DFT results

| formula | space group | case | observed | method | remark | result |
|---|---|---|---|---|---|---|
| 1T-HfS2 | P-3m1 | Cu substituting for Hf, 1 in 9 | undoped HfS2 (P-3m1): band gap 1.7 eV | CAM-B3LYP | doubtful: the moment doesn't fit the electron count, so bands are partly filled on this k-mesh | calculated width of the largest electronic gap close to E_F 1.121 eV; calculated highest occupied to lowest unoccupied eigenvalue gap 0.000 eV; net μ_spin per cell 1.5 μ_B; largest local spin magnetic moment μ_spin 0.454 μ_B |
| AgInGeSe4 | I-4 | neutral In vacancy, 35-atom supercell | undoped AgInGeSe4 (tetragonal): band gap 1.58 eV | TPSSh | doubtful | calculated width of the largest electronic gap close to E_F 0.895 eV |
| rock-salt gallium nitride | Fm-3m | Ga-site Al, x_Al = 12.5% | undoped GaN (2H, P63mc): band gap 3.4 eV | optB88-vdW | - | calculated width of the largest electronic gap close to E_F 0.618 eV; calculated highest occupied to lowest unoccupied eigenvalue gap 0.618 eV |
| ordered InSe0.75S0.25 | - | atomically thin sheet | - | HISS | - | calculated width of the largest electronic gap close to E_F 2.709 eV; calculated highest occupied to lowest unoccupied eigenvalue gap 2.709 eV |
| Ga3Al5P8 | Amm2 | neutral P vacancy (site 6 of 6), 32-atom cell | - | DD-r²SCANH | doubtful | calculated width of the largest electronic gap close to E_F 1.111 eV; net μ_spin per cell 1 μ_B |
| HfGe4SiN8 | R3m | N-site P (next to 1 Si), 1/32 substitution | - | HISS | - | calculated width of the largest electronic gap close to E_F 1.962 eV; calculated highest occupied to lowest unoccupied eigenvalue gap 1.962 eV |
| Ba4O3 | P-43m | Sr substituting for Ba, 1 in 16 | - | GW (G₀W₀@r²SCAN) | - | calculated width of the largest electronic gap close to E_F 0.867 eV; calculated highest occupied to lowest unoccupied eigenvalue gap 0.247 eV |
| TeSe2 | C2 | neutral O interstitial, 24-atom supercell | - | HSE06+D3(BJ) | - | calculated width of the largest electronic gap close to E_F 1.232 eV; calculated highest occupied to lowest unoccupied eigenvalue gap 1.232 eV |
| MgGa2Te4 | I-4 | Bi substituting for Mg, 1 in 5 | - | PBEsol+D3 | - | calculated width of the largest electronic gap close to E_F 1.142 eV; calculated highest occupied to lowest unoccupied eigenvalue gap 0.000 eV |
| AgBi2O3F | P21/m | - | - | HSE06 | - | calculated width of the largest electronic gap close to E_F 2.599 eV; calculated highest occupied to lowest unoccupied eigenvalue gap 2.599 eV |
| Cd5STe4 | I-4m2 | neutral Te vacancy (site 2 of 2), 30-atom cell | - | HSE06 | - | calculated width of the largest electronic gap close to E_F 1.556 eV; calculated highest occupied to lowest unoccupied eigenvalue gap 1.556 eV |
| Ca2CdAsSb | Cmc21 | Al substituting for Cd, 1 in 6 | - | HSE06 | - | calculated width of the largest electronic gap close to E_F 1.030 eV; calculated highest occupied to lowest unoccupied eigenvalue gap 0.000 eV |
| 6H-SiC | P63mc | Mo substituting for Si (site 3 of 3), 1 in 24 | undoped SiC (6H, P63mc): band gap 3.03 eV (0 K, indirect) | r²SCAN | - | calculated width of the largest electronic gap close to E_F 0.931 eV; calculated highest occupied to lowest unoccupied eigenvalue gap 0.508 eV |
| Mg2CdZn4O7 | Cm | neutral Mg vacancy (site 1 of 2), 28-atom supercell | - | vdW-DF | doubtful: the cell, or its vacuum, may be too small for this result | calculated width of the largest electronic gap close to E_F 1.122 eV |
| AlB2P2As | P2_1 | neutral P vacancy (next to 4 B), 48-atom supercell | - | HSE06 | - | calculated width of the largest electronic gap close to E_F 0.237 eV; calculated highest occupied to lowest unoccupied eigenvalue gap 0.237 eV; net μ_spin per cell 1 μ_B; largest local spin magnetic moment μ_spin 0.320 μ_B |
| LaTiNbO6 | C2 | O-site F (site 2 of 6), 1/24 substitution | - | HSE06 | - | calculated width of the largest electronic gap close to E_F 3.257 eV; calculated highest occupied to lowest unoccupied eigenvalue gap 1.802 eV; net μ_spin per cell 1 μ_B; largest local spin magnetic moment μ_spin 0.578 μ_B |
| K6InTe4Cl | P6_3mc | Te-site S (4-fold site), 1/16 substitution | - | HISS | - | calculated width of the largest electronic gap close to E_F 3.247 eV; calculated highest occupied to lowest unoccupied eigenvalue gap 3.247 eV |
| Sn3GeS4Se4 | P2/m | S-site P (next to 3 Sn), 1/8 substitution | - | HSE06+D3(BJ) | - | calculated width of the largest electronic gap close to E_F 0.403 eV; calculated highest occupied to lowest unoccupied eigenvalue gap 0.000 eV |
| Ga7P6As | R3 | Ga-site Sn (site 3 of 3), 1/14 substitution | - | HSE06 | - | calculated width of the largest electronic gap close to E_F 2.140 eV; calculated highest occupied to lowest unoccupied eigenvalue gap 0.000 eV |
| LiNi2IO6 | R3 | neutral Li vacancy, 40-atom supercell | - | HSE06 | - | calculated width of the largest electronic gap close to E_F 2.014 eV; calculated highest occupied to lowest unoccupied eigenvalue gap 1.186 eV; net μ_spin per cell 1 μ_B; largest local spin magnetic moment μ_spin 1.721 μ_B |
| tristrontium silicate (Sr3SiO5) | I4/mcm | Sr-site Ba (8-fold site), 1/12 substitution | - | HSE06 | - | calculated width of the largest electronic gap close to E_F 5.270 eV; calculated highest occupied to lowest unoccupied eigenvalue gap 5.270 eV |
| Sc2InN3 | P4/mmm | - | - | GGA-PBEsol | - | calculated width of the largest electronic gap close to E_F 0.201 eV; calculated highest occupied to lowest unoccupied eigenvalue gap 0.201 eV |
| cadmium oxide (CdO) | Pmmn | - | CdO (Fm-3m): optical gap 2.5 eV (direct) | HSE06 | - | calculated width of the largest electronic gap close to E_F 1.262 eV; calculated highest occupied to lowest unoccupied eigenvalue gap 1.262 eV |
| NaAuSe2 | P21/c | neutral O interstitial, 32-atom cell | - | DD-RSH-CAM | - | calculated width of the largest electronic gap close to E_F 1.635 eV; calculated highest occupied to lowest unoccupied eigenvalue gap 1.635 eV |